Simulation summary

[hybrid DFT (HSE06)] BeZn2SeTe2 (space group P3m1): formation energy = -0.65 eV atom⁻¹
[PBEsol+D3(BJ)] SnZnSe2, two-dimensional crystal (remark: doubtful): VBM depth below vacuum = 5.23 eV
[DFT (PBEsol)] Y2FeCo3 (space group R-3m): a = 5.111 angstrom, cell parameter along the c axis = 11.78 angstrom, calculated density = 7.674 g/cc, ⟨dNN⟩ = 2.586 angstrom
[MACE-MPA-0 (machine-learned potential)] La2TbAg (space group P4/mmm): formation energy = -0.11 eV atom⁻¹
[MS1] Zr4S2Se5Te (space group P3m1) (remark: doubtful: it includes the strain energy of another functional's geometry): formation energy = -1.40 eV atom⁻¹
[OFR2] L12 Fe3Pt (space group Pm-3m), +0.5% biaxial strain parallel to (111): cell volume per atom = 12.6 Å^3/atom; vs experiment: unstrained Fe3Pt (Pm-3m): volume = 12.97 Å³/atom (diffraction)
[LDA+U] tetragonal SrCuO2: DOS near EF (about ±0.2 eV) = 0.170 states/eV per atom, average electron speed at the Fermi level = 7.015 10⁵ m/s
[DFT (r2SCAN)] Bi2O2Te (space group I4/mmm): formation energy = -0.95 eV atom⁻¹